Computed values

[r²SCAN] CdIn7 in Fm-3m: calculated E_gap = 0.00 eV
[HSE] Zn2GaPN4 in I-4: calculated E_gap = 3.88 eV
[r²SCAN] Na2AuP in Cmcm: calculated E_gap = 0.51 eV
[HSE] Ge2Te3 in C2: calculated E_gap = 1.34 eV
[G0W0 with spin-orbit coupling] SrCaSn in Pnma: calculated E_gap = 0.81 eV
[G0W0 with spin-orbit coupling] Sr3As4 in Fdd2: calculated E_gap = 1.35 eV
[HSE] ordered Mg0.4Cd0.2Zn0.4Se in Imm2: calculated E_gap = 2.45 eV
[HSE] Ga2AlN3 in Cmc21: calculated E_gap = 4.00 eV [measured: Ga2AlN3 (alloy, P63mc): band gap = 4.09 eV (film, photoluminescence peak)]
[r²SCAN] GdTa4O12 in Pm: calculated E_gap = 0.33 eV
[HSE] Ho4Zr3O12 in P-1 (remark: 4f levels left out): calculated E_gap = 5.83 eV
[HSE] Al2SnTe in I-42d: calculated E_gap = 1.64 eV
[DD-RSH-CAM with spin-orbit coupling] Mg3Se2S in Cc: calculated E_gap = 4.66 eV